LiCa2GaO4 (P4/mmm) by PBE+rVV10L (remark: doubtful: it includes the strain energy of another functional's geometry) → formation energy -2.16 eV/atom
AgAu2 (Cmcm) by revTPSS (remark: doubtful: it includes the strain energy of another functional's geometry) → formation energy -0.02 eV/atom
VSiC2 (P-4m2) by DFT (PBE) → formation energy 0.13 eV/atom
NiZnInSb (P3m1) by DFT (PBE) → formation energy -0.13 eV/atom
Ga4As3P (P-43m) by DFT (PBE) → formation energy -0.36 eV/atom
In10GaPb (C2) by r2SCAN meta-GGA (remark: doubtful: it includes the strain energy of another functional's geometry) → formation energy 0.04 eV/atom
Ti3VSi8 (Amm2) by DFT (PBE) (remark: doubtful: it includes the strain energy of another functional's geometry) → formation energy -0.48 eV/atom
Ge2Sb2Te5 (P-1), P-1 order with 61% unlike pairs by DFT (PBE) → formation energy -0.08 eV/atom [experiment: Ge2Sb2Te5 (layered tetradymite-like, P-3m1): formation enthalpy -96.16 kJ/mol, or -0.1107 eV/atom (298 K, silver-saturated, extrapolated from 455-505 K, EMF of galvanic cells)]
SrHfNi2Sb2 (R3m) by SevenNet-0 (machine-learned potential) → formation energy -0.69 eV/atom
Li2GdLaSi3 (Cmcm) by PBE+U → formation energy -0.60 eV/atom
CsCdCl3 (R-3m) by SevenNet-0 (machine-learned potential) → formation energy -1.57 eV/atom [experiment: CsCdCl3 (6-layer polytype, P63/mmc): formation enthalpy -873 kJ/mol (powder, 298.1 K, solution calorimetry)]
HgCoVO4 (Cmcm) by PBE+U → formation energy -1.50 eV/atom
Ge3Si2C3 (P3m1) by r2SCAN meta-GGA (remark: doubtful: it includes the strain energy of another functional's geometry) → formation energy 0.41 eV/atom
Y2Sc3N5 (R-3m) by DFT (PBE) (remark: doubtful: it includes the strain energy of another functional's geometry) → formation energy -2.01 eV/atom
SnGe4Si (P3m1) by r2SCAN meta-GGA → formation energy 0.06 eV/atom
Na6SnWO8 (P2) by DFT (PBEsol) → formation energy -1.89 eV/atom